MgSbTe<sub>2</sub>Br (C2/m, no. 12) was studied in HSE06, where its calculated smallest direct gap equals 1.932 eV. Within vdW-DF-cx, 3R-WS<sub>2</sub> (R3m, no. 160) (+2.25% [11-20]/[0001] shear strain) is found to have a calculated smallest direct gap of 1.935 eV. Experiment gives unstrained WS2 (3R, R3m) a smallest direct gap of 2.06 eV (77 K, A exciton transition energy, exciton binding not added). Within HSE06, Sn<sub>2</sub>Hg<sub>2</sub>ZnS<sub>5</sub> (I-4m2, no. 119) is found to have a calculated smallest direct gap of 1.213 eV. BaSr<sub>5</sub>SSe<sub>3</sub>Te<sub>2</sub> (Cm, no. 8) (uniaxially strained by -2.4% along [100]) was studied in r²SCAN+D4, where its calculated smallest direct gap equals 2.321 eV. RbNa<sub>2</sub>CuO<sub>2</sub> (I4/mmm, no. 139) (constrained to the CsNa<sub>2</sub>CuO<sub>2</sub> lattice) was studied in r2SCAN, where its calculated smallest direct gap equals 2.370 eV. Within LDA, cubic BaF<sub>2</sub> (Fm-3m, no. 225) (ε<sub>biax</sub> = -0.8% in the (110) plane) is found to have a calculated smallest direct gap of 6.598 eV. Experimentally, unstrained BaF2 (Fm-3m) has a smallest direct gap of 11.0 eV (far-UV reflectance). Within HSE06, In<sub>5</sub>PAsSb<sub>3</sub> (Imm2, no. 44) is found to have a calculated smallest direct gap of 0.299 eV. MoSSe (Cm, no. 8) (ε<sub>biax</sub> = +1.5% in the (100) plane) was studied in HSE06+D3(BJ), where its calculated smallest direct gap equals 1.838 eV, its total energy per atom referenced to zero strain equals 6.976 meV atom⁻¹ and its mean in-plane normal stress in the tension-positive convention equals 4.120 GPa.